First-principles data

Task: estimate the r2SCAN+D4 result for KAgO2 in C2/c (+0.5% biaxial strain in the (001) plane).
Answer: low-frequency dielectric constant 6

Task: estimate the PBEsol result for K2CdSnS4 in C2.
Answer: low-frequency dielectric constant 9

Q: What does PBEsol give for yttrium tantalate in C2/m?
A: The low-frequency dielectric constant is 22.

Q: What does PBEsol give for Na2CdCl4 in Cmmm (lattice fixed to that of Na2MgCl4)?
A: The low-frequency dielectric constant is 6.

Task: estimate the r2SCAN result for chalcopyrite silver aluminum selenide (-1% strain applied along the [100] axis).
Answer: low-frequency dielectric constant 8

Q: What does PBEsol give for MgCd3TeS3 in Cm (remark: doubtful)?
A: The low-frequency dielectric constant is 10.

Task: estimate the r2SCAN result for GaGeO3 in P-31m (-3.6% strain applied along the [11-20] axis).
Answer: low-frequency dielectric constant 9

Task: estimate the PBEsol result for Li2Ga2SeSTe2 in P1.
Answer: low-frequency dielectric constant 10

Task: estimate the r2SCAN result for aluminum vanadate in Fd-3m.
Answer: low-frequency dielectric constant 10

Q: What does r2SCAN give for KSc2BiO6 in R3 (at 8 gigapascals)?
A: The low-frequency dielectric constant is 13.

Task: estimate the r2SCAN result for Ba2LuO3Cl in P4/nmm.
Answer: low-frequency dielectric constant 23

Task: estimate the r2SCAN result for LiCuSc2Se4 in I-42m (+1.8% [100]/[001] shear strain).
Answer: low-frequency dielectric constant 9

Q: What does PBEsol give for YMoN3 in Ama2 (under biaxial strain of +0.75% in the (010) plane) (remark: doubtful)?
A: The low-frequency dielectric constant is 27.

Task: estimate the PBEsol result for K3Ag3P2 in R-3m (remark: doubtful).
Answer: low-frequency dielectric constant 14

Task: estimate the PBEsol result for AlGaTa2O8 in Cm.
Answer: low-frequency dielectric constant 13

Task: estimate the PBEsol result for Na2CdBr4 in Cmmm.
Answer: low-frequency dielectric constant 6

Q: What does r2SCAN give for KRbLaYTe4 in P2/m?
A: The low-frequency dielectric constant is 12.

Task: estimate the PBEsol result for BeAg2GeS4 in I-4.
Answer: low-frequency dielectric constant 10

Q: What does r2SCAN give for KBiSe2 in R3m (at 3 gigapascals)?
A: The low-frequency dielectric constant is 29.

Task: estimate the r2SCAN result for molybdenum trioxide in P6_3 ((10-10) biaxial strain, ε∥ = +2.4%, ε⊥ = 0).
Answer: low-frequency dielectric constant 13
As measured, unstrained MoO3 (Pnma) has a static permittivity of 18 (298 K, at 1-40 kHz).

Task: estimate the PBEsol result for Be2Zn3Se4Te in Imm2.
Answer: low-frequency dielectric constant 10

Task: estimate the r2SCAN result for tetragonal strontium hafnate in I4/mcm (under biaxial strain of +0.75% in the (110) plane).
Answer: low-frequency dielectric constant 36
As measured, unstrained SrHfO3 (orthorhombic perovskite, Pnma) has a static permittivity of 26.2 (300 K, parallel-plate capacitance).

Q: What does PBEsol give for CdZn3SSe3 in Cm (remark: doubtful)?
A: The low-frequency dielectric constant is 10.

Task: estimate the PBEsol result for Bi2Si2O7 in C2/m.
Answer: low-frequency dielectric constant 17